La2FeAlO6 (P4/mmm); r2SCAN meta-GGA (remark: doubtful); largest single-site spin moment (m_max) 2.335 Bohr magnetons
Mn3ZnFe8O16 (R3m); r2SCAN meta-GGA; largest single-site spin moment (m_max) 4.280 Bohr magnetons
Ca2TiMnO6 (P4/mmm); DFT (PBEsol); largest single-site spin moment (m_max) 2.281 Bohr magnetons
MoTiV2O8 (Cm); HSE06 hybrid DFT; largest single-site spin moment (m_max) 1.032 Bohr magnetons
SrMnBi2 (P4/nmm); DFT (PBEsol); largest single-site spin moment (m_max) 3.718 Bohr magnetons [experiment: SrMnBi2 (I4/mmm): ordered moment = 3.75 μB (for Mn, at 10 K, by neutron diffraction, on a single crystal)]
Sr2HfFeO6 (Fm-3m), ferromagnetic order; DFT (PBE); largest single-site spin moment (m_max) 1.592 Bohr magnetons
Co2AgInAs7 (P21/m); DFT (PBE); largest single-site spin moment (m_max) 0.000 Bohr magnetons
NbZrCrN3 (P3m1); HSE06 hybrid DFT; largest single-site spin moment (m_max) 2.379 Bohr magnetons
BaNi2N2O8 (R-3); DFT (PBEsol); largest single-site spin moment (m_max) 1.451 Bohr magnetons
LiFe2IO6 (P-31m); r2SCAN meta-GGA; largest single-site spin moment (m_max) 4.020 Bohr magnetons
nickel oxide (NiO) (R-3m), (0001) plane strained biaxially by -1.5%; AM05; largest single-site spin moment (m_max) 1.242 Bohr magnetons [experiment: unstrained NiO (NaCl type, rhombohedrally distorted, R-3m): ordered moment = 1.8 μB (for Ni)]
KMoIn2F6 (Fm-3m); DFT (PBE); largest single-site spin moment (m_max) 1.669 Bohr magnetons
YCo4B4 (P42/nmc); DFT (PBE); largest single-site spin moment (m_max) 0.000 Bohr magnetons
BaMn2HfO6 (R3); r2SCAN meta-GGA; largest single-site spin moment (m_max) 4.430 Bohr magnetons
CsRb2MnF5 (P4/mbm); r2SCAN meta-GGA; largest single-site spin moment (m_max) 4.520 Bohr magnetons
MnCl2 (C2/m), -3% biaxial strain in the (001) plane, other dimensions held; DFT-LDA; largest single-site spin moment (m_max) 4.655 Bohr magnetons; energy difference ΔE with respect to the unstrained lattice 11.65 meV atom⁻¹; average in-plane stress (tensile positive) -3.225 GPa
Mg3MnO4 (Pm-3m), -2% biaxial strain in the (001) plane; DFT (PBEsol); largest single-site spin moment (m_max) 4.221 Bohr magnetons; average in-plane stress (tensile positive) -6.628 GPa
CoCrV2O8 (C2/m); PBE+U; largest single-site spin moment (m_max) 3.080 Bohr magnetons
B20 manganese monosilicide; DFT (PBE); largest single-site spin moment (m_max) 0.978 Bohr magnetons; density of electronic states g(E) within roughly 0.2 eV on either side of the Fermi level 0.621 states/eV per atom; spin polarization around the Fermi energy -48.27 % [experiment: ordered moment = 0.4 μB (cubic B20, for Mn, helimagnetic ordered state)]
SrFe2P4O14 (P-1), ferromagnetic order; DFT (PBE); largest single-site spin moment (m_max) 3.835 Bohr magnetons
HfVTi2O8 (Cmmm); LDA+U; largest single-site spin moment (m_max) 0.962 Bohr magnetons
NaMn2O3 (R-3m); PBE+U; largest single-site spin moment (m_max) 4.590 Bohr magnetons
ilmenite-type SnMnO3 (R-3); DFT-LDA (remark: not the ground state); largest single-site spin moment (m_max) 4.062 Bohr magnetons
LiNbO3-type nickel titanate, (0001) plane strained biaxially by +2%; DFT (PBE); largest single-site spin moment (m_max) 1.451 Bohr magnetons; energy difference ΔE with respect to the unstrained lattice 6.886 meV atom⁻¹; average in-plane stress (tensile positive) 5.647 GPa [experiment: unstrained NiTiO3 (R-3): ordered moment = 2.3 μB (for Ni, neutron diffraction)]
Sr3VIr2O9 (P63/mmc); r2SCAN meta-GGA; largest single-site spin moment (m_max) 0.410 Bohr magnetons
Li3TlV2O6 (Pc); r2SCAN meta-GGA; largest single-site spin moment (m_max) 1.030 Bohr magnetons
Ba2Mn2Sb2O (P63/mmc), (0001) plane strained biaxially by +2%; HSE06 hybrid DFT; largest single-site spin moment (m_max) 4.430 Bohr magnetons
Sb2FeGaO6 (R3); DFT (PBE); largest single-site spin moment (m_max) 4.117 Bohr magnetons
LiMn4Co3O12 (Im-3); PBE+U; largest single-site spin moment (m_max) 3.570 Bohr magnetons
SrNdV2O5 (P4/mmm); HSE06 hybrid DFT; largest single-site spin moment (m_max) 2.992 Bohr magnetons
EuCa2Ge3O9 (P-1); PBE+U; largest single-site spin moment (m_max) 6.730 Bohr magnetons
cubic Mo4GaSe8; DFT (PBE); largest single-site spin moment (m_max) 0.247 Bohr magnetons